Computed values

Crystal & Symmetry & System & Method & Remark & Result & expt. \\
\hline
monoclinic Ti6CN5 & P2/m & - & PBEsol & - & shortest distance from N to its first shell of neighbours 2.099 Å; longest distance from N to its first shell of neighbours 2.129 Å & - \\
monoclinic ordered MoS1.5Se0.5 & P21/m & +1.5% uniaxial strain along [010], other dimensions held & LDA & - & computed band gap 0.6 eV & MoS1.5Se0.5 (alloy, P63/mmc): optical gap = 1.79 eV (1 layer, photoluminescence) \\
trigonal SnSi5C6 & P3m1 & -1.6% biaxial strain in the (0001) plane & GFN1-xTB (tight binding) & - & volume 11 Å³/atom & - \\
orthorhombic Cd2Bi & Fmmm & - & PBE & - & density of states within about 0.2 eV of the Fermi level 0.456 states/eV per atom; energy relative to the P6/mmm structure -39.77 meV/atom & - \\
SnPtS2Se2 & P2/m & - & PBE+D3(BJ) & doubtful: the gap is so narrow that the bands may be inverted & hole mass (harmonic mean over directions) 0.275 m_e & - \\
orthorhombic MgPdZn & Imma & - & PBEsol & - & volume 16 Å³/atom & - \\
MoTi2Al6 & C222 & - & PBEsol & - & density of states within about 0.2 eV of the Fermi level 0.929 states/eV per atom & - \\
rhombohedral ordered Sc0.5In0.5N & R-3m & - & PET-MAD-S 1.6 (machine-learned potential) & - & shear modulus (Hill average) 124.4 GPa; Young's modulus (Hill average) 308.8 GPa; elastic constant C11 387.8 GPa; elastic constant C12 112.3 GPa; elastic constant C13 98.15 GPa; elastic constant C33 393.3 GPa & - \\
tetragonal Sr2HfNbO6 & P4/mmm & - & LDA & - & volume 13 Å³/atom & - \\
monoclinic Nb2CoAlS2 & Pm & - & PBE & - & energy of formation -0.6 eV/atom & - \\
tetragonal CuIn3 & P4/mmm & on the lattice of AgIn3 & PBE & - & mean distance to the nearest neighbour 3.004 Å; mean distance from the Cu site to its 12 nearest neighbours 3.039 Å & - \\
cubic Nb3Pb & Pm-3m & - & r2SCAN & - & computed band gap 0.0 eV & Nb3Pb (A15, Pm-3n): band gap = 0 eV (a metal, no gap) \\
tetragonal ordered Ge0.5Si0.5O2 & I-4m2 & - & PBEsol & without LO-TO splitting & top optical phonon 863 cm-1 & - \\
trigonal Bi2O3 & P-3m1 & at 4.5 GPa & PBE & - & volume 15 Å³/atom & Bi2O3 (P-421c) at ambient pressure: volume = 16.88 Å³/atom (diffraction) \\
trigonal CdZnSSe & P3m1 & +1% biaxial strain in the (0001) plane & PBE & - & lowest optical phonon at the zone centre (negative if imaginary) 45.75 cm⁻¹ & - \\
orthorhombic GeHf3O8 & Immm & - & PBEsol & - & density 8.643 g/cm³; mean distance to the nearest neighbour 1.981 Å; lattice constant a 6.292 Å; lattice constant b 6.703 Å; lattice constant c 6.707 Å; mean distance from the Hf site to its 6 nearest neighbours 2.081 Å & - \\
K4AgAuBiSb & Cm & - & SevenNet-0 (machine-learned potential) & - & lowest optical phonon at the zone centre (negative if imaginary) 31.31 cm⁻¹ & - \\
monoclinic WMo3S5Se3 & Cm & -1.5% biaxial strain in the (100) plane & GFN1-xTB (tight binding) & doubtful: it relaxed to a cell whose proportions differ from the given one's by over 8% & energy relative to the unstrained cell 4.854 meV/atom; mean in-plane stress, positive in tension -2.916 GPa & - \\
tetragonal WO3 & P4/nmm & -3% biaxial strain in the (001) plane, other dimensions held & PBE & without LO-TO splitting & top optical phonon 1137 cm-1 & - \\
BaSrRu2O6 & P4/mmm & - & PBE & doubtful & largest spin moment on one atom 1.280 μB & - \\
Ti6AlSiC4 & P-6m2 & - & MACE-MPA-0 (machine-learned potential) & - & volume 12 Å³/atom & - \\
Ru & - & -0.75% biaxial strain in the (10-10) plane & r2SCAN & - & density of states within about 0.2 eV of the Fermi level 0.770 states/eV per atom; mean Fermi velocity 6.775 10⁵ m/s; energy relative to the unstrained cell 3.697 meV/atom; mean in-plane stress, positive in tension -5.629 GPa & - \\
CaAgGaSb2 & P3m1 & +1% biaxial strain in the (10-10) plane, other dimensions held & PBEsol & - & density of states within about 0.2 eV of the Fermi level 0.289 states/eV per atom; energy relative to the unstrained cell 1.182 meV/atom; mean in-plane stress, positive in tension 0.815 GPa & - \\
CdZnSe2 & P3m1 & - & PBE & - & computed band gap 0.6 eV & CdZnSe2 (alloy, F-43m): band gap = 2.1 eV (experimental value quoted from Adachi's 2009 compilation) \\